DFT results

Na3LaOs2Si2O12 (C2, No. 5) by hybrid DFT (HSE06) => largest site-resolved magnetic moment 1.42 Bohr magnetons, magnetic polarization J 0.00 T, energy gain of the FM state over the most stable alternative spin configuration -12 meV per magnetic atom
Mg2TiO4 (P-3, No. 147) by DFT (r2SCAN) => density ρ 3.29 g cm⁻³, E_compound − E_competing phases 71 meV per atom, atomization energy per atom 5.87 eV atom⁻¹ [experiment: Mg2TiO4 (Fd-3m): density 3.53 g/cm³ (298 K)]
ScRhB (Pbam, No. 55) by DFT (r2SCAN) => net spin moment 0.0 μB per atom
BiTa7O19 (P-6c2, No. 188) by r2SCANh => volume per atom 12 Å³ per atom [experiment: volume 12.43 Å³/atom (diffraction)]
Nb3C2 (Fddd, No. 70), (103) slab by DFT (r2SCAN) => work function 3.8 eV
Si3As2S3 (C2, No. 5) by DFT (r2SCAN) => volume per atom 22 Å³ per atom
Hf2MnIn (P4/mmm) by DFT (r2SCAN) => heat of formation -0.1 eV atom⁻¹
Y6Fe3Ni (R-3m, No. 166) by DFT (r2SCAN) => largest site-resolved magnetic moment 1.89 Bohr magnetons, magnetic polarization J 0.00 T, spin polarization ratio at the Fermi energy (absolute value) 0.00 %, energy gain of the FM state over the most stable alternative spin configuration -37 meV per magnetic atom
GaTi4SbO12 (P2_12_12, No. 18), (131) slab by DFT (r2SCAN) => surface energy γ 1.2 J/m^2
Cu4IrO4 (Fmmm, No. 69) by DFT (r2SCAN) => theoretical energy gap 0.0 eV
TaRh3Ge3 (Cmcm) by DFT (r2SCAN) => volume per atom 15 Å³ per atom
CaMnO3 (Pnma), start: r²SCAN by spin-polarised G₀W₀@r2SCAN => lowest empty d level relative to the conduction band minimum (G0W0 on top of r²SCAN) 0.00 eV